Crystal & Symmetry & System & Method & Remark & Result & experiment \\
\hline
zinc mercury oxide (Zn5HgO6) & C2/m, #12 & - & SevenNet-l3i5 (machine-learned potential) & - & ΔEf -1.04 eV/atom & - \\
TiSe2 & P63mc & -1.6% biaxial strain in the (0001) plane & OFR2 & - & DOS within ~0.2 eV of EF 0.302 states/eV per atom & - \\
calcium tin selenide (CaSnSe2) & P4/mmm, #123 & - & r2SCAN & - & theoretical VBM–CBM gap 0.00 eV & - \\
LaZnGa & P63/mmc & - & r2SCAN & - & ρ0λ along c 35.71 10⁻¹⁶ Ω m² & - \\
zirconium tantalum aluminum carbide (ZrTa3Al2C2) & P3m1, #156 & - & r²SCAN+rVV10 & - & ΔEf -0.65 eV/atom & - \\
manganese tin bromide (MnSnBr6) & R-3, #148 & - & PET-OMat-S (machine-learned potential) & - & ΔEf -0.79 eV/atom & - \\
intermetallic LaNi4Sn & Cmmm, #65 & - & r2SCAN & without LO-TO splitting & ω_max(Γ) 275 cm^-1 & - \\
CuF3 & R-3c & +1.2% biaxial strain in the (10-10) plane & HSE06 & doubtful & strain energy -139.6 meV atom⁻¹; mean in-plane stress (negative in compression) -1.650 GPa & - \\
Mg2ZrO4 & C2/m & - & PBEsol & - & reciprocal of the direction-averaged inverse hole effective mass 0.928 m_0; Voigt–Reuss–Hill shear modulus 59.02 GPa; Hill-averaged Young's modulus 154.7 GPa; polycrystalline Poisson's ratio ν (Hill average) 0.310; longitudinal wave speed cL in a polycrystal 7.549 km s⁻¹ & - \\
Pb4SSe2Te & R3m & at 1.5 GPa & PET-OMAD-S (machine-learned potential) & - & lowest optical-branch frequency at the BZ center (negative for an imaginary mode) 39.04 cm^-1 & - \\
ordered Si0.5Ge0.125Sn0.375 & P2, #3 & +1.2% uniaxial strain along [001] & r2SCAN & - & cell length a 5.846 Å; b lattice parameter 5.903 Å; unit-cell parameter c 5.949 Å; density ρ 4.377 g cm⁻³; nearest-neighbor distance averaged over all atoms 2.493 Å; shortest Sn–neighbor distance in the first coordination shell 2.585 Å & - \\
CoNiAl2 & P4/mmm & on the lattice of CoNiZn2 & LDA & - & DOS within ~0.2 eV of EF 0.732 states/eV per atom; ⟨vF⟩ 3.442 10⁵ m/s; largest on-site spin moment 0.000 Bohr magnetons; degree of spin polarisation around EF -4.62 % & - \\
ordered In0.5Ga0.5P0.25As0.75 & P3m1, #156 & +2.4% uniaxial strain along [0001] & r2SCAN & - & strain energy 5.796 meV atom⁻¹; σ (uniaxial, tension positive) 3.044 GPa & - \\
RbNaTeCl6 & P312, #149 & -3.6% uniaxial strain along [1-100], other dimensions held & PET-OMat-S (machine-learned potential) & - & strain energy 2.618 meV atom⁻¹; σ (uniaxial, tension positive) -0.675 GPa & - \\
SrNiF6 & R-3m & -3% biaxial strain in the (11-20) plane & PBEsol & without LO-TO splitting & ω_max(Γ) 636 cm^-1 & - \\
hafnium germanide (HfGe2) & Cmcm, #63 & - & HSE06 & without LO-TO splitting & ω_max(Γ) 243 cm^-1 & - \\
barium lithium silver phosphide (Ba4LiAg3P4) & Imm2, #44 & - & PBEsol & doubtful: two programs disagree under PBEsol & theoretical VBM–CBM gap 0.28 eV & - \\
sodium calcium arsenide (NaCaAs) & F-43m, #216 & - & HSE06 & - & theoretical VBM–CBM gap 2.32 eV & - \\
D019 Fe3Sn & P63/mmc & +1% uniaxial strain along [1-100] & r2SCAN & - & magnetization M 2.00 μB per atom & Fe3Sn (P63/mmc): net moment 1.7 μB/atom (at 2 K, by SQUID magnetometry, on a single crystal) \\
Ta2W3IrAl2 & P4mm & - & HISS & - & theoretical VBM–CBM gap 0.00 eV & - \\
NaLi2VS2Se2 & Cmm2, #35 & - & DD-RSH-CAM & - & theoretical VBM–CBM gap 4.61 eV & - \\
PrSF & P4/nmm, #129 & - & HSE06 & - & largest on-site spin moment 1.947 Bohr magnetons & - \\
AsSCl & P63mc, #186 & - & LDA & - & ΔEf -0.51 eV/atom & - \\
Mg2Pd3Sn & P-3m1 & - & PBEsol+SOC & - & atomic volume 16.2 Å^3/atom & - \\
ordered In0.25Ga0.75P & P3m1, #156 & -3.6% biaxial strain in the (10-10) plane & HSE06 & - & atomic volume 20.6 Å^3/atom & - \\
BeMg2Zn2Te5 & R3m & - & PET-OMat-S (machine-learned potential) & - & bulk modulus B 40 GPa & - \\
CdHgO2 & I-42d & - & r2SCAN & without LO-TO splitting & ω_max(Γ) 457 cm^-1 & - \\
CaTi2O4 & Cmcm & - & r2SCAN & - & cell length a 3.074 Å; b lattice parameter 9.698 Å; unit-cell parameter c 10.03 Å; density ρ 4.438 g cm⁻³; nearest-neighbor distance averaged over all atoms 2.044 Å; mean interatomic distance between calcium and its 6 nearest neighbouring atoms 2.359 Å & a = 3.136, b = 9.727, c = 9.976 Å (diffraction, on the paper's own axes) \\
ordered Sr1.5Ca0.5Li & P4/mmm, #123 & on the lattice of Sr3CaZn2 & HSE06 & - & theoretical VBM–CBM gap 0.00 eV & - \\
Ga2AsSb & Pmm2 & - & optB86b-vdW & doubtful: it includes the strain energy of another functional's geometry & ΔEf -0.19 eV/atom & - \\
In4GeSb2Se & I-42m, #121 & - & PBEsol+D3(BJ) & - & theoretical VBM–CBM gap 0.00 eV & - \\
Ba2CaSnSe3S & Pm, #6 & - & HSE06 & - & theoretical smallest direct gap 2.422 eV & - \\